cerium hexaboride (CeB$_6$) in Pm$\bar{3}$m; PBEsol; magnetic moment 0.09 μB/atom
FeB-type YNi in Pnma; MS2; volume per atom 19.8 Å^3/atom; vs lab value: volume 20.34 Å³/atom (diffraction)
magnesium bromide (MgBr$_2$) in P$\bar{3}$m1; r²SCAN-L; lattice constant a 3.829 Å; lattice constant c 6.461 Å; vs lab value: a = 3.841 Å (CdI2 type)
NaCl-type cerium monosulfide; LDA; volume per atom 21.6 Å^3/atom; vs lab value: volume 24.11 Å³/atom (diffraction)
tetragonal FeTe in P4/nmm; PBE+D3; volume per atom 20.4 Å^3/atom; vs lab value: FeTe (P63/mmc): volume 17.67 Å³/atom (diffraction)
Cs2Sb in Pnma; PBE (remark: it relaxed far from the starting structure); calculated E$_g$ (direct) 0.18 eV
alpha-sodium tetraborate in P$\bar{1}$; HSE06; calculated energy gap 6.34 eV
rhombohedral perovskite lanthanum aluminate; r2SCAN; volume per atom 10.9 Å^3/atom; vs lab value: volume 11.05 Å³/atom (diffraction)
BiCuOSe in P4/nmm; optB86b-vdW; enthalpy of formation -0.72 eV/atom
bixbyite yttrium oxide; vdW-DF-cx; volume per atom 14.8 Å^3/atom; vs lab value: volume 14.87 Å³/atom (diffraction)
Sr$_2$Bi$_2$O$_5$ in Pnma; revPBE; enthalpy of formation -1.85 eV/atom
inverse spinel magnesium indium sulfide in Imma; r²SCAN+D3 (remark: in the model cell's axes, which needn't be the real crystal's); elastic stiffness c11 132 GPa; elastic stiffness c12 38.9 GPa; elastic stiffness c13 67.0 GPa; elastic stiffness c33 98.5 GPa; elastic stiffness c44 42.6 GPa; elastic stiffness c66 15.8 GPa
bismuth telluroiodide (BiTeI) in P3m1; LDA; static dielectric constant κ 29.2
A15 vanadium-gallium; PBE; V spin moment 0.17 μ_B
PbCl2-type barium bromide, structure from r2SCAN with the rVV10 vdW correction; PBE0; calculated E$_g$ (direct) 6.06 eV
CaI2 in P-3m1, on the r2SCAN+rVV10 structure; an optimally tuned hybrid with spin-orbit coupling; calculated energy gap 5.75 eV; vs lab value: band gap 6.0 eV
SrCu$_2$O$_2$ in I4$_1$/amd; B3LYP; calculated energy gap 3.74 eV; vs lab value: optical gap 3.3 eV (tetragonal, direct, approximate)
orthorhombic perovskite lanthanum gallate; HSE06; volume per atom 11.8 Å^3/atom; vs lab value: volume 11.78 Å³/atom (diffraction)
GdVO4 in I41/amd; vdW-DF-cx; Gd spin moment 6.82 μ_B
langbeinite-type thallium cadmium sulfate; HSEsol; enthalpy of formation -1.46 eV/atom
green phase BaTm$_2$CuO$_5$; RPBE (remark: 4f moments left out); Cu spin moment 0.54 μ_B
1T-chromium ditelluride in P$\bar{3}$m1; PBE+D3 (remark: D3 may have made this false); lattice constant a 3.747 Å; lattice constant c 5.941 Å; vs lab value: a = 3.79, c = 6.1 Å (1T, quoted from earlier experiment)
strontium nitrate (Sr(NO$_3$)$_2$) in Pa$\bar{3}$; HSE06; lattice constant a 7.850 Å; vs lab value: a = 7.822 Å (173 K, diffraction)
B35 iron germanide; LDA (remark: in its own antiferromagnetic order); magnetic moment 0.00 μB/atom; vs lab value: FeGe (cubic B20, P213): saturation moment per atom 0.5 μB
samarium chromite (SmCrO$_3$) in Pnma; r²SCANh; volume per atom 11.2 Å^3/atom; vs lab value: SmCrO3 (Pm-3m): volume 11.50 Å³/atom (diffraction)
C15 ZrMo2 in Fd-3m; HSE06; magnetic moment 0.00 μB/atom
Cs$_2$AgF$_4$ in Cmce; r²SCANh; Ag spin moment 0.59 μ_B
TlCr$_5$Se$_8$ in C2/m; r2SCAN; enthalpy of formation -0.83 eV/atom
CsSbSe$_2$ in P2$_1$/c; LDA; volume per atom 32.7 Å^3/atom; vs lab value: volume 35.65 Å³/atom (diffraction)
h-terbium indate; vdW-DF2 (remark: 4f levels left out); calculated energy gap 1.82 eV
Mg$_3$Al$_2$Si$_3$O$_{12}$ garnet; PBE0 (remark: the highest polar mode's); zone-center TO phonon frequency 982 1/cm
RbTi$_2$(PO$_4$)$_3$ in R$\bar{3}$c; vdW-DF3-opt2; lattice constant a 8.349 Å; lattice constant c 23.744 Å; vs lab value: a = 8.35, c = 23.43 Å (rhombohedral)